Simulation summary

compound & space group & system & lab value & functional & remark & result \\
\hline
tetragonal LaMnNP & P4/nmm & alternating spin-up and spin-down (001) planes & - & PBEsol & - & lattice constant a 3.767 Å; lattice constant c 8.175 Å; density 6.837 g/cm³; mean distance to the nearest neighbour 2.049 Å \\
B2 PdAl & - & under biaxial strain of +0.8% in the (001) plane & - & EAM (force field) & - & volume 16 Å³ per atom \\
Si2H7N3O2 & P-1 & - & - & rVV10 & doubtful & hole mass (harmonic mean over directions) 7.465 m_e \\
LaCuOS & P4/nmm & - & volume 17.00 Å³/atom (diffraction) & PBEsol & - & volume 16 Å³ per atom \\
PbAuF5 & P-1 & - & - & PBE0+SOC & - & bulk modulus 10 GPa \\
stannite Cu$_{2}$HgSnS$_{4}$ & - & at p = 4 GPa & - & r²SCAN & - & change in volume -4.867 % \\
Eu2Zn7Al & P-4m2 & +2% uniaxial strain along [110], other dimensions held & - & r²SCAN & doubtful & density of states within about 0.2 eV of the Fermi level 0.944 states/eV per atom \\
hexagonal Ti$_{2}$RuC & P6$_{3}$/mmc & - & - & PET-OMat-S (machine-learned potential) & - & energy of formation -0.6 eV per atom \\
tetragonal dinickel phosphide & I4/mcm & - & Ni2P (P-62m): formation enthalpy -44.17 kcal/mol, or -0.6385 eV/atom (298 K) & RPA@r²SCAN & - & energy of formation -0.2 eV per atom \\
Sc2NiPd & P4/mmm & - & - & r²SCAN & - & volume 17 Å³ per atom \\
tetragonal Mg$_{4}$TaAg$_{5}$ & P4/mmm & - & - & HSE06 & doubtful: it includes the strain energy of another functional's geometry & energy of formation -0.1 eV per atom \\
Ta4Mo2C3 & P3m1 & - & - & PET-OMat-S (machine-learned potential) & without LO-TO splitting & top optical phonon 652 cm⁻¹ \\